With PBEsol, we obtain for Rb₄La₂BiSbF₁₆ (#1) a formation energy per atom of -3.12 eV atom⁻¹.

Calculations on Zr3B2C2 (R-3m) with phonons alone in r2SCAN, at 300 K yield an electronic mean free path ℓ at room temperature calculated with r²SCAN of 19.6 nm.

Calculations on Na₂NiBeGa₄As₃ (#160) (spin-orbit: if heavy) with r2SCAN yield a phonon-limited resistivity at room temperature along the most conductive direction (r2SCAN, with any spin-orbit correction) of 18.84 uOhm cm, a resistivity anisotropy ρ_max/ρ_min (r2SCAN, with any spin-orbit correction) of 636.75, a ρ_ph(77 K) from Ziman's formula (r2SCAN, with any SOC correction) of 4.38 uOhm cm, a temperature coefficient of the phonon-limited resistivity at room temperature (r2SCAN, with any spin-orbit correction) of 0.364 % per K, a r2SCAN Drude scattering time τ of electrons at room temperature, including any SOC correction of 19.7 fs and a plasma frequency ω_p (r²SCAN, with any spin-orbit correction) of 2.97 eV.

Calculations on GeSiN₂ (#156) with r2SCAN+rVV10 yield a modulus of rigidity of 46 GPa and a Young modulus of 118 GPa.

With HSE06, we obtain for Cd₄Sb₃As (#4) a theoretical band gap of 0.42 eV.

Calculations on a (0001)-oriented surface of Mg₃N₂ (magnesium nitride) (#164) with r2SCAN yield a surface formation energy of 0.75 J m⁻².

Calculations on TlBaCu₄Se₄ (thallium barium copper selenide) (#65) with r2SCAN yield a modulus of rigidity of 19 GPa and a Young modulus of 52 GPa.

Calculations on a (001)-oriented surface of Th₂As₃S (#51) with r2SCAN+rVV10 yield a surface formation energy of 0.80 J m⁻².

Calculations on AlSb(BO₃)₂ (#148) with rev-vdW-DF2 yield a theoretical smallest direct gap of 3.85 eV.

With HSE06, we obtain for Cu₃Pd₂PtO₆ (copper palladium platinum oxide) (#53) a theoretical band gap of 2.76 eV.

With r2SCAN, we obtain for In2GeAs (P-4m2) an average volume per atom of 28.7 Å^3/atom.

With r2SCAN, we obtain for the (0001) surface of Ti7Ge2N10 (P-3m1) a workfunction of 5.28 eV.

Calculations on Ni3PtSi4 (P21/m) with phonons alone in r2SCAN, at 300 K yield an electronic mean free path ℓ at room temperature calculated with r²SCAN of 9.5 nm.

With HSE06+D3, we obtain for GeSe₂ (#142) a theoretical smallest direct gap of 2.48 eV, a theoretical band gap including spin-orbit coupling of 2.47 eV, a volumetric mass density of 3.90 g/cm³ and a formation energy with respect to competing phases of 115 meV per atom. Experiment gives GeSe2 (P21/c) a band gap of 2.5 eV (crystalline). Experiment gives GeSe2 (amorphous) an optical gap of 2.2 eV (optical absorption). Experiment gives GeSe2 (orthorhombic) a density of 4.345 g/cm³.

Calculations on Lu₂Sn₂O₇ (lutetium tin oxide) (#92) with HSE06 yield a magnetic moment of 0.00 Bohr magnetons per atom.

With r2SCAN, we obtain for rock-salt GeSe (Fm-3m) an average volume per atom of 22.2 Å^3/atom. In experiments on GeSe (Pnma), the volume is 22.57 Å³/atom (diffraction).

With r2SCAN, we obtain for Sc₂Ti₃Ni₄CuSn₄Sb (#44) a magnetic moment of 0.00 Bohr magnetons per atom.

Calculations on Li₃Ti₅Co₃Ni₂Ge₅ (#5) with r2SCAN+rVV10 yield a formation energy per atom of -0.60 eV atom⁻¹.

With linear response in r2SCAN, we obtain for In₂AsSe (#123) a dimensionless e-ph coupling constant of 0.38.

Calculations on AuTaO₃ (gold tantalum oxide) (#161) with MPB, on r2SCAN+rVV10 with the gap of HSE06 yield a minimum center-to-center spacing of two waveguides at a wavelength of 633 nm of 649 nm.

With HSE06, we obtain for Li2CdGeS4 (I-42m) a theoretical smallest direct gap of 3.40 eV. As measured, Li2CdGeS4 (Pmn21) has a band gap of 3.15 eV.

Calculations on ZnCo₂Se₄ (zinc cobalt selenide) (#227) (temperature: 600, bands: hse06, carriers: electrons, doping: 19) with AMSET without the carriers' screening of phonons (r2SCAN's bands fitted to HSE06's, with spin-orbit coupling) yield a 1/τ_POP (electrons, pure crystal, 600 K) of 11.6 per ps and an AMSET thermopower at n = 10¹⁹ cm⁻³ and T = 600 K of -536 uV/K.

Calculations on the (118) surface of LiGe (I41/amd) with r2SCAN yield a surface formation energy of 0.55 J m⁻².

With r2SCAN+rVV10, we obtain for Ga19P7Se13 (Cm) a modulus of rigidity of 26 GPa and a Young modulus of 66 GPa.

Calculations on δ-Mn₂GeO₄ with r2SCAN+U yield a formation energy per atom of -1.99 eV atom⁻¹.

Calculations on Sc₂TcAg intermetallic (#123) with r2SCAN yield an incompressibility of 101 GPa.

Calculations on BaSn₂(OH)₆ (#148) with HSE06 with spin-orbit coupling where it matters, averaged at 300 K, over all directions yield an average effective mass of holes with the HSE06 hybrid functional of 1.06 m_e.

With DD-r2SCANH with spin-orbit coupling, we obtain for KAsS2 (Cc) a theoretical band gap of 3.62 eV.

Calculations on MgGa₂GeN₄ (#121) (temperature: 300) with HSE06 yield a lattice contribution to the thermal conductivity at room temperature, maximum over all directions (Boltzmann transport, HSE06) of 93.93 W m⁻¹ K⁻¹, an average isotopically pure lattice thermal conductivity at room temperature (BTE, HSE06) of 101.02 W m⁻¹ K⁻¹, a relative contribution of four-phonon processes to the scattering of heat-carrying modes at room temperature, from the Boltzmann transport equation with HSE06 of 2.2 %, a HSE06 BTE mean free path Λ_50 at 50% thermal conductivity accumulation at room temperature of 317.1 nm, an a-axis lattice thermal conductivity at room temperature (BTE, HSE06) of 92.41 W m⁻¹ K⁻¹ and a lattice thermal conductivity κ_b at room temperature from HSE06 BTE calculations of 92.41 W m⁻¹ K⁻¹.

Calculations on NdBi₂ intermetallic (#64) with r2SCAN+rVV10 (remark: 4f moments left out) yield a magnetic moment of 0.00 Bohr magnetons per atom.

With G₀W₀@r2SCAN, we obtain for ilmenite TiSnO₃ a theoretical difference between the direct and fundamental G0W0 band gaps without excitonic effects of 0.45 eV.

With r2SCAN, we obtain for Rh₂H (rhodium hydride) (#166) (remark: the magnetic order is undecided) a magnetic moment of 0.44 Bohr magnetons per atom.